DFT results

1. gallium aluminum nitride Ga₅AlN₆ (space group Cm, no. 8), +1.5% biaxial strain in the (100) plane: RPBE volume 12 Å³ per atom
2. MgCd5O6 (space group Cm): HSE06@PBE calculated smallest direct gap 1.353 eV
3. rubidium auride (space group Pm3̄m, no. 221), +2.25% biaxial strain in the (001) plane: PBE volume 38 Å³ per atom [lab value: unstrained RbAu (Pm-3m): volume 34.64 Å³/atom (diffraction)]
4. Sc-Os-Ni compound Sc₆Os₇Ni₁₆ (space group Fm3̄m, no. 225): PBE net magnetic moment 0.0 μB per atom
5. TaNb3N4 (space group P-6m2): SCAN (remark: doubtful: it includes the strain energy of another functional's geometry) formation energy -1.3 eV per atom
6. MoOBr (space group F4̄3m, no. 216): PBE (remark: not the ground state; doubtful) largest spin moment on one atom 2.499 μB
7. ordered Si₀.₅Ge₂.₅N₄ (space group Pm, no. 6), +1.5% uniaxial strain along [001], other dimensions held: PBEsol calculated smallest direct gap 2.321 eV
8. lanthanum platinum oxide La₄Pt₃O₁₀ (space group I4/mmm, no. 139): PBEsol volume 14 Å³ per atom
9. magnesium scandium lead oxide MgSc₂PbO₆ (space group Imm2, no. 44): SevenNet-l3i5+D3(BJ) (machine-learned potential) bulk modulus 138 GPa
10. cobalt zinc telluride CoZnTe₂ (space group P4̄m2, no. 115), +1.5% biaxial strain in the (001) plane: B3LYP largest spin moment on one atom 2.260 μB
11. Ru-Co compound RuCo (space group Pm3̄m, no. 221): PBE formation energy 0.3 eV per atom
12. In4GaBi5 (space group I-4m2): LDA volume 35 Å³ per atom
13. ordered InP₀.₅As₀.₅ (space group R3m, no. 160): r2SCAN+D3(BJ) volume 27 Å³ per atom
14. alpha′-CoFe, -3% uniaxial strain along [110], other dimensions held: PBE density of states within about 0.2 eV of the Fermi level 0.736 states/eV per atom, mean Fermi velocity 3.408 10⁵ m/s, spin polarisation near the Fermi level -63.79 %, largest spin moment on one atom 2.724 μB, energy relative to the unstrained cell 11.94 meV/atom, uniaxial stress, positive in tension -10.97 GPa [lab value: unstrained CoFe (Pm-3m): ordered moment 2.9 μB (for Fe, ordered alloy, neutron diffraction and magnetometer)]
15. manganese gallium nitride (space group Pm3̄m, no. 221): PBE density of states within about 0.2 eV of the Fermi level 0.641 states/eV per atom, spin polarisation near the Fermi level -27.79 %, largest spin moment on one atom 0.963 μB [lab value: ordered moment 2.34 μB (cubic, for Mn, 4.2 K)]
16. ordered Mg₀.₅Zn₀.₅Cu₃ (space group P4/mmm, no. 123), +1.6% biaxial strain in the (110) plane: r2SCAN+D4 density of states within about 0.2 eV of the Fermi level 0.285 states/eV per atom
17. tin tetrabromide (space group P2₁/c, no. 14): GLLB-SC mean electron effective mass 0.81 electron masses
18. Zr₂Pt₃S₂Se₈ (space group P3̄m1, no. 164): PBE+D3(BJ) formation energy -0.8 eV per atom
19. ZnGeO3 (space group C2/c), +1.2% uniaxial strain along [001]: rigid-ion Morse (force field) volume 13 Å³ per atom
20. Sn₃Ge₂Si (space group Cm, no. 8), -1.2% uniaxial strain along [100]: PET-MAD-S 1.6 (machine-learned potential) volume 28 Å³ per atom
21. SnSeTe, nanosheet: HSE06 (remark: doubtful: this k-mesh is coarse for a metal) work function 5.0 eV
22. FeB-type TiSi (space group Pnma), +2.4% shear strain between [100] and [010]: MACE-MPA-0 (machine-learned potential) energy relative to the unstrained cell 3.612 meV/atom, shear stress 3.274 GPa
23. TaNb4P5 (space group P-6m2): PBEsol lattice constant a 3.288 Å, lattice constant c 16.62 Å, density 7.550 g/cm³, mean distance to the nearest neighbour 2.522 Å, shortest distance from Nb to its first shell of neighbours 2.520 Å, longest distance from Nb to its first shell of neighbours 2.523 Å
24. rock-salt ZrC (space group Fm-3m): PBEsol volume 13 Å³ per atom [lab value: volume 12.98 Å³/atom (298 K, diffraction)]
25. Ni-Cu compound NiCu₂ (space group Fm3̄m, no. 225): PBEsol formation energy 0.5 eV per atom
26. indium gallium aluminum nitride In₄Ga₃AlN₈ (space group Pm, no. 6), -2% biaxial strain in the (001) plane: PET-OMAD-S (machine-learned potential) energy relative to the unstrained cell 8.300 meV/atom, mean in-plane stress, positive in tension -5.081 GPa
27. zirconium silver germanide Zr₃Ag₄Ge₂ (space group P6̄2m, no. 189), -2% biaxial strain in the (0001) plane: rVV10 density of states within about 0.2 eV of the Fermi level 0.418 states/eV per atom
28. Pb₂SnS₂Te (space group Immm, no. 71): LDA calculated band gap 0.0 eV
29. SnSi₅C₆ (space group C2, no. 5), at 20 GPa: GW (G0W0@PBE) calculated smallest direct gap 2.287 eV
30. calcium magnesium germanide CaMgGe (space group F4̄3m, no. 216), -2% biaxial strain in the (111) plane: PBE+D3 volume 25 Å³ per atom
31. platinum titanium silicide Pt₆TiSi₂ (space group P6̄2m, no. 189): PBEsol density of states within about 0.2 eV of the Fermi level 0.257 states/eV per atom
32. alpha-titanium (space group P6₃/mmc, no. 194), at 8 GPa: PBEsol change in volume -5.886 %